MS0 run on Sr2Cu2CoO2S2 (space group I4/mmm) (remark: doubtful: the cells may be in different spin or electronic states, so their differences needn't come from the stated change) finished: density of states within about 0.2 eV of the Fermi energy = 0.222 states/eV per atom, spin polarization around the Fermi energy = -57.66 %, maximum local spin moment = 1.748 μ_B; vs observed: ordered moment = 3.81 μB (for Co, powder neutron diffraction)
MS0 run on Nb3In (space group Pm-3n, #223), +2% biaxial strain in the (001) plane finished: density of states within about 0.2 eV of the Fermi energy = 1.429 states/eV per atom, strain energy = 11.04 meV atom⁻¹, average of the two in-plane principal stresses (tension taken as positive) = 4.889 GPa